Simulation summary

PtSnS4 in C2/m, freestanding sheet, number of layers: 2 by HSE06@PBE -> calculated band gap 1.8 eV
zinc-blende ZnTe by bond-order (force field) -> volume 27 A^3/atom; vs measured: volume 28.22 Å³/atom (diffraction)
(001) magnesium metagermanate surface in C2/m, 17.8 Å slab by DFT (LDA) -> calculated minimum vertical band gap 2.401 eV; vs measured: bulk MgGeO3 (Pbca): optical gap 5.68 eV (polycrystal, 295 K, diffuse reflectance)
GaInAl2N3As in Amm2 by DFT (PBEsol) -> mixing energy relative to In3GaN3As and Al3GaN3As in the Amm2 structure -63.76 meV atom⁻¹
(001) barium cerium oxide surface in Pnma, 12.4 Å slab by r2SCAN+D4 -> E_vac − E_VBM 5.3 eV
ordered Hf0.75Zr0.25Se2 in C2/m, neutral point defect V_Hf (site 2 of 2), supercell size: 24 atoms by PBE+D3(BJ) -> average outward movement of the atoms coordinating the defect site -0.045 angstrom, greatest distance moved by any host atom 0.080 angstrom
(10-10) TaGeC2 surface in P6_3mc, 11.3 Å slab by DFT (PBE) (remark: doubtful: it includes the strain energy of another functional's geometry) -> surface energy γ 1.6 J m-2
GaScMgO4 in R3m by SevenNet-0 (machine-learned potential) -> arithmetic mean of the Voigt and Reuss shear moduli 60.53 GPa, polycrystalline Young's modulus (Hill) 159.9 GPa, C11 233.2 GPa, C12 118.5 GPa, C13 105.8 GPa, C33 217.0 GPa
(001) scheelite-type yttrium vanadate surface in I4_1/a, 8.5 Å slab by revPBE -> electron affinity 4.4 eV
ditantalum silicide in I4/mcm, neutral point defect V_Ta, supercell size: 24 atoms by DFT (r2SCAN) -> average outward movement of the atoms coordinating the defect site -0.021 angstrom, greatest distance moved by any host atom 0.174 angstrom
Ba2CoWO6 in Fm-3m by DFT (PBEsol) -> maximum spin magnetic moment on a single atom 2.587 μB; vs measured: ordered moment 2 μB (cubic double perovskite, rock-salt ordered, powder, for Co, 2 K, neutron diffraction)
Ca2BaNSb in P4/mmm by PET-OMat-S+D3(BJ) (machine-learned potential) -> C44 30.36 GPa, Hill-averaged Poisson ratio 0.196